Calculated properties

## Ga7N2P3As2 (P1)
MS-PBEl results
theoretical ε(lowest unoccupied) − ε(highest occupied): 0.087 eV

## ZrP2O7 (Pnnm), silicon incorporated on the phosphorus sublattice, sublattice concentration 1/8
r²SCAN+rVV10 results
net magnetic moment of the simulation cell (spin only): 1 μ_B
maximum spin magnetic moment on a single atom: 0.284 μ_B

## Ba2ThAg2Se5 (C2/m)
HISS results
theoretical minimum direct energy gap: 2.305 eV
reciprocal of the direction-averaged inverse hole effective mass: 0.532 mₑ

## SnPt2Ca2(100) slab (Immm), 8.9 Å thick film
r2SCAN meta-GGA results
surface energy per unit area: 1.01 J/m^2

## full-Heusler SnFe2Ti
HSE06 hybrid DFT results
cell length a: 5.960 Å
theoretical density: 8.729 g/cm³
mean NN distance: 2.581 Å
average bond length from Ti to its 8 closest atoms: 2.581 Å
experimental value: a = 6.068 Å (diffraction)

## Ga5AlSr4 (Amm2)
PET-OMAD-S (machine-learned potential) results
isotropic shear modulus μ (Hill approximation): 21.62 GPa
Young's modulus E in the Hill approximation: 53.53 GPa
maximum zone-centre phonon frequency ω_max of the modelled cell: 276.9 cm-1
ν_VRH: 0.238
longitudinal acoustic velocity (polycrystalline average): 3.775 km s⁻¹
transverse acoustic velocity v_T in polycrystalline form: 2.213 km s⁻¹

## Ga2Ni2Ca(100) slab (I4/mmm), 8.1 Å thick film
DFT-LDA results
electronic DOS in a window of about ±0.2 eV centered on the Fermi energy: 0.592 states/eV per atom

## hexagonal Nb5Si3, arsenic incorporated on the silicon sublattice, sublattice concentration 1/12
DFT (PBEsol) results
electronic DOS in a window of about ±0.4 eV centered on the Fermi energy: 0.657 states/eV per atom